Computed values

| Compound | Space group | Case | experimental value | Method | Calculated smallest direct gap [eV] |
|---|---|---|---|---|---|
| SnGeBi₄Te₈ | Cm, no. 8 | isolated sheet, 1 layer | - | PBE+D3(BJ) | 0.488 |
| gamma-TaNO | - | (001) slab, 19.3 Å film | bulk TaNO (C2/m): smallest direct gap = 2.59 eV (powder, optical) | DFT-PBE | 1.879 |
| GeSiO₄ | P2₁/c, no. 14 | (010) slab, 6.5 Å film | - | vdW-DF-cx | 3.088 |
| Sb₂SeTe₂ | R3m, no. 160 | isolated sheet, 2 layers | bulk Sb2SeTe2 (alloy, R-3m): band gap = 0.24 eV (300 K, infrared transmission) | PW91 | 0.409 |
| wurtzite AlSb | - | (10-10) slab, 11.3 Å film | bulk AlSb (cubic): smallest direct gap = 2.3 eV (4.2 K, at the Γ point) | PBE0@PBE | 2.352 |
| Ga₂TeSe | R3m, no. 160 | - | GaTe0.5Se0.5 (alloy, monoclinic, C2/m): band gap = 1.8 eV (nanostructure, photoluminescence) | PBE+D3 | 0.277 |
| CdTe | - | (10-10) film, about 12 Å thick | - | PBE0@PBE | 2.510 |
| AlGaN2 | P3m1 | (11-20) surface, 7.9 Å film | - | PBE0@PBE | 4.146 |
| WZrCu₂O₆ | R-3, no. 148 | (11-20) slab, 10.4 Å film | - | DFT-PBEsol | 0.987 |
| β-Ga₂O₃ | - | (100) slab, 11.9 Å film | bulk Ga2O3 (β, C2/m): smallest direct gap = 4.9 eV (ARPES) | HSE06@PBE | 3.943 |
| AlBAsSb | R3m, no. 160 | (11-20) slab, 3.9 Å film | - | revPBE | 1.350 |
| Al₂PSb | P3m1, no. 156 | (11-20) slab, 12.3 Å film | - | HSE06@PBE | 1.500 |